TiIrO4 [Cmmm] was studied in MACE-MPA-0 (machine-learned potential), where its energy of formation equals -2.0 eV per atom.
Cd₂SeTe(112̄0) surface [#156] (4.5 Å thick) was studied in WC, where its ionization potential equals 5.6 eV.
Within revPBE, an atomically thin sheet of VCl₃ [#148] (1L nanosheet) is found to have a density of states within about 0.2 eV of the Fermi level of 0.994 states/eV per atom, a spin polarisation near the Fermi level of 100 % and a largest spin moment on one atom of 1.820 μB.
The (010) surface of GeSc2Se2Te2 [Imm2] (5.7 Å film) was studied in PBEsol, where its mean distance to the nearest neighbour equals 2.654 Å, its distance between the film's outermost nuclei equals 3.221 Å and its shortest distance between two atoms equals 2.542 Å.
Within MACE-MPA-0+D3(BJ) (machine-learned potential), a neutral Sn monovacancy in KRbSn₂O₃ [#166] (supercell size: 28 atoms, reference: pure elements) is found to have a defect formation energy of 2.9 eV.
CoCu [R-3m] was studied in LDA, where its net moment equals 0.7 μB per atom.
An atomically thin sheet of AsP [#5] (3-layer stack) was studied in HSEsol, where its ionization potential equals 4.6 eV.
Within PBE, YFe₂Si₂(100) surface [#139] (3.9 Å thick) (remark: doubtful: it includes the strain energy of another functional's geometry) is found to have a surface energy of 2.2 J/m².
Within r2SCAN, the (100) surface of Sn2CGe [Pmn21] (5.8 Å film) is found to have a density of states within about 0.2 eV of the Fermi level of 0.616 states/eV per atom.
AgCuS(010) surface [#63] (13.4 Å thick) was studied in HSE06, where its theoretical band gap equals 1.3 eV. In experiments on bulk AgCuS (room-temperature orthorhombic (beta), Cmc21), the band gap is 0.9 eV (optical diffuse reflectance).
CoAgAl2 [P4/mmm] was studied in r2SCAN, where its density of states within about 0.4 eV of the Fermi level equals 0.248 states/eV per atom, its spin polarisation near the Fermi level equals 12.99 % and its largest spin moment on one atom equals 0.768 μB.
MgCd(110) surface [#51] (4.1 Å thick) was studied in PBE, where its work function equals 3.6 eV.
Ca₃Ag₃AsP₂ [#143] was studied in PBE, where its theoretical gap between filled and empty levels equals 0.074 eV.
ScGaInN₃ [#6] was studied in r2SCAN (remark: doubtful: it includes the strain energy of another functional's geometry), where its energy of formation equals -0.7 eV per atom.
ScAlO₃(112̄0) surface [#148] (10.2 Å thick) was studied in PBE, where its electron affinity equals 2.8 eV.
2H-SiC(101̄0) surface (hydrogen-terminated film, 5.3 Å thick) was studied in PBEsol, where its surface energy relative to the bulk and H2 molecules equals 0.009 J/m².
Within PET-OMat-S (machine-learned potential), the (110) surface of Ti [Fm-3m] (10.0 Å film) is found to have a surface energy of 1.8 J/m². As measured, Ti (phase not stated) has a mean surface energy of 1.69 J/m² (at melting point).
Within WC, a neutral Si monovacancy (site 1 of 2) in LuSi₂TaO₈ [#82] (supercell of 24 atoms) is found to have a theoretical widest gap near the Fermi level of 3.014 eV and a theoretical gap between filled and empty levels of 0.642 eV.
A slab cut parallel to the (001) plane of PtAl (with a thickness of about 7 Å) was studied in r2SCAN, where its density of states within about 0.2 eV of the Fermi level equals 0.292 states/eV per atom.
Within PET-MAD-S 1.6+D3(BJ) (machine-learned potential), a neutral Au vacancy in RbAu [Pm-3m] (32-atom cell, Rb-rich) is found to have a defect formation energy of -0.3 eV.
Within mBJ, BeGeAsP [#24] is found to have a hole mass (harmonic mean over directions) of 0.257 m_e.
cristobalite-like GeSe₂ [#122] was studied in PBE0, where its theoretical band gap equals 2.9 eV. Experiment gives GeSe2 (amorphous) an optical gap of 2.2 eV (optical absorption).
Rb2S [Pnma] was studied in PBEsol, where its theoretical smallest direct gap equals 2.051 eV.
L21 Ni₂MnIn(110) surface (4.3 Å thick) was studied in LDA, where its net moment equals 1.1 μB per atom.